Calculated properties

formula  symmetry  case  method  remark  result  experimental value
spinel cadmium chromium selenide  -  +1% uniaxial strain along [111]  CHGNet 0.3.0 (machine-learned potential)  -  elastic strain energy 0.293 meV atom⁻¹; σ (uniaxial, tension positive) 0.423 GPa  -
Ge₃ZrSn₂O₉  No. 164  -  DFT-PBE  -  ρ 5.369 g/cc; mean distance to the closest neighbouring atom 2.093 Å; unit-cell parameter a 5.855 Å; unit cell dimension c 7.194 Å; ⟨dNN⟩ (Ge site, 12-fold coordination) 2.863 Å  -
PdPt₃Si₄  No. 6  -1.2% biaxial strain in the (100) plane  SevenNet-0 (machine-learned potential)  -  elastic strain energy 2.361 meV atom⁻¹; average in-plane stress (tensile positive) -2.051 GPa  -
GeSi₂  No. 119  -  DFT-PBE  -  lowest ω_opt(Γ) (< 0 if imaginary) 97.42 cm^-1  -
cubic Laves phase Pd₂Ca  -  at 3 GPa  SevenNet-l3i5 (machine-learned potential)  -  volume 18.9 A^3/atom  -
Bi₂Sb₂SeTe₅  No. 6  -  PET-MAD-S 1.6 (machine-learned potential)  -  lowest ω_opt(Γ) (< 0 if imaginary) 34.77 cm^-1  -
CdZnCl4  -  sheet, +0.5% biaxial strain in its plane  PET-OMat-S (machine-learned potential)  without LO-TO splitting  maximum zone-center phonon frequency (no LO-TO splitting) 236 cm^-1  -
TiGeO₄  No. 65  at 7.5 GPa  DFT-PBEsol  without LO-TO splitting  maximum zone-center phonon frequency (no LO-TO splitting) 837 cm^-1  -
MoWSe₄  No. 164  -  AM05  doubtful: it includes the strain energy of another functional's geometry  ΔHf -0.64 eV/atom  -
Ga₇P₄As₃  No. 146  -  GFN1-xTB (tight binding)  -  lowest ω_opt(Γ) (< 0 if imaginary) 74.33 cm^-1  -
CrVO4-type PVO4  Cmcm  spins ferromagnetic  DFT-PBE  -  magnetization M 0.33 μB/atom  -
ScGe₂TaO₆  No. 225  -  DFT-PBEsol  -  ΔHf -2.03 eV/atom  -
BiInAg₇Au  No. 6  -  DFT-PBEsol  -  ΔHf 0.03 eV/atom  -
MgGeZn2O4  P3m1  -  DFT-PBE  -  effective mass of electrons 0.31 m_e  -
γ-titanium monohydride  No. 131  +2.4% biaxial strain in the (001) plane  DFT-r2SCAN  -  volume 10.2 A^3/atom  -
CsCl-type ruthenium monosilicide  No. 221  +3% biaxial strain in the (110) plane  PW91  -  elastic strain energy 24.00 meV atom⁻¹; average in-plane stress (tensile positive) 9.759 GPa  -
PtSnS₄  -  free-standing 2D crystal, +3.6% biaxial strain in its plane  DFT-PBE  -  theoretical VBM–CBM gap 1.38 eV  -
Cu₃O₂Se  No. 187  -  DFT-PBEsol  -  ρ 6.222 g/cc; mean distance to the closest neighbouring atom 1.936 Å; unit-cell parameter a 3.475 Å; unit cell dimension c 15.39 Å; average distance from the O site to its first coordination shell 2.027 Å  -
InGa6AlN8  Cm  +3% uniaxial strain along [100]  PET-OMAD-S (machine-learned potential)  -  elastic strain energy 8.996 meV atom⁻¹; σ (uniaxial, tension positive) 8.183 GPa  -
L10 FePt  No. 123  -  DFT-PBEsol  -  magnetization M 1.65 μB/atom  net moment = 1.7 μB/atom
silicon carbide (SiC)  No. 25  +2.4% biaxial strain in the (010) plane  SevenNet-0 (machine-learned potential)  -  volume 11.1 A^3/atom  unstrained SiC (R3m): volume = 10.36 Å³/atom (diffraction)
VBiS₄  No. 187  spins alternating (10-10) planes  DFT-PBE  -  magnetization M 0.00 μB/atom  -
Sn₂SiGeO₈  No. 1  -1.6% biaxial strain in the (010) plane  DFT-PBEsol  -  elastic strain energy 1.188 meV atom⁻¹; average in-plane stress (tensile positive) -0.628 GPa  -
ZrTe  P-6m2  +1.5% biaxial strain in the (0001) plane  DFT-PBE  without LO-TO splitting  maximum zone-center phonon frequency (no LO-TO splitting) 198 cm^-1  -
HgIr₄Mn₂Ge  No. 166  -  SevenNet-l3i5 (machine-learned potential)  -  ΔHf 0.01 eV/atom  -
elpasolite cesium sodium indium chloride  -  +1.6% biaxial strain in the (001) plane, other dimensions held  DFT-PBEsol  -  total (electronic + ionic) dielectric constant 9.9  -
SnGe2N4  R3m  -  PET-MAD-S 1.6 (machine-learned potential)  -  ΔHf 0.03 eV/atom  -
PbCa₂BaO  No. 123  -  WC  -  ΔHf -1.58 eV/atom  -
Al2TeSe  R3m  -  LDA (VWN)  -  hole conductivity effective mass (directional harmonic mean) 0.297 m_e  -
Al₂In₄As₅Sb  No. 8  +2% biaxial strain in the (100) plane, other dimensions held  DFT-HSE06  -  theoretical minimum vertical band gap 0.690 eV  -
InAuNiZr₂  No. 65  -  PET-OMat-S (machine-learned potential)  -  Voigt–Reuss–Hill shear modulus 50.34 GPa; Young's modulus E in the Hill approximation 132.7 GPa  -
LaReZn2  P4/mmm  -  DFT-PBEsol  doubtful  density of electronic states g(E) within roughly 0.2 eV on either side of the Fermi level 0.559 states/eV per atom  -